DFT results

## LiClO4 in P-43m
PBE results
volume: 12 Å³ per atom
experiment: LiClO4 (Pnma): volume 11.91 Å³/atom (173 K, diffraction)

## Fe1 Pt1 Sn2 Ta2 in R3m, rhombohedral
r2SCAN results
formation energy: -0.3 eV per atom

## nickel subsulfide (Ni₃S₂) in R32, rhombohedral
PBEsol results
density: 6.22 g/cm³
states at Fermi level: 0.38 per eV per atom
experiment: density 5.87 g/cm³ (hexagonal, 298 K)

## Li2 Mn2 O1 S2 in Cmce, orthorhombic
r2SCAN results
density: 3.22 g/cm³
energy above competing phases: 69 meV/atom
cohesive energy: 4.07 eV/atom